DFT results

Crystal; Symmetry; Case; Functional; Remark; Result; measured
cubic B6Ca; Pm-3m; -; vdW-DF3-opt2; -; bulk modulus 154 GPa; bulk modulus = 170 GPa (powder, synchrotron XRD in a diamond anvil cell at room temperature)
rocksalt NTi; Fm-3m; -; DFT (LDA); the same as without the splitting, since it is a metal in LDA; highest phonon at Γ with LO-TO splitting 553 cm⁻¹; -
orthorhombic BrCuSe3; Pmna; -; DFT-HSE06; -; computed band gap 2.16 eV; BrCuSe3 (phase not stated): optical gap = 2.0 eV (single crystal, 298 K, approximate value, spectral reflectance)
chalcopyrite AgInS2; I-42d; -; r2SCANh; -; formation energy -0.61 eV per atom; -
orthorhombic B4O7Pb; Pmn2_1; -; r2SCAN0; -; formation energy -2.47 eV per atom; formation enthalpy = -2858 kJ/mol (298 K)
cubic P12PrRu4; Im-3; -; rev-vdW-DF2; -; lattice constant a 8.089 Å; a = 8.042 Å (filled skutterudite)
lawrencite (Cl2Fe); R-3m; -; r2SCAN+U+rVV10; -; volume 21.6 Å³ per atom; volume = 21.91 Å³/atom (diffraction)
chalcopyrite CuGaS2; -; -; revPBE; -; static dielectric constant 11.7; static permittivity = 8.5 (5 K, analysis of the exciton absorption edge)
spinel Cr2FeS4; -; -; B3LYP; -; volume 18.8 Å³ per atom; volume = 17.83 Å³/atom (diffraction)
orthorhombic HfO3Sr; Pnma; with r2SCAN cell and atomic positions; PBE0; -; computed least direct gap 6.61 eV; HfO3Sr (Pnma): band gap = 6.1 eV (film, spectroscopic ellipsometry)
Ni3TeO6; R3; -; B3LYP; -; volume 10.7 Å³ per atom; volume = 10.37 Å³/atom (292 K, diffraction)
FeB-type LaSi; Pnma; -; PET-OMat (a learned potential that was trained on PBE), at its own relaxed structure and not DFT's; -; formation energy -0.74 eV per atom; formation enthalpy = -130 kJ/mol, or -0.65 eV/atom (298 K)
tetragonal Ba2CaCu2O8Tl2; I4/mmm; -; HSEsol; -; computed band gap 1.13 eV; -
TiAu2; I4/mmm; -; LAK; -; spin moment of Ti 0.78 μB; -
cubic perovskite BaO3Ti; -; -; vdW-DF-cx; -; formation energy -3.31 eV per atom; BaO3Ti (P4mm): formation enthalpy = -1660 kJ/mol (298 K, Barin's thermochemical tables)
pyrite-type MnTe2; -; -; BLYP; -; volume 29.5 Å³ per atom; volume = 27.89 Å³/atom (diffraction)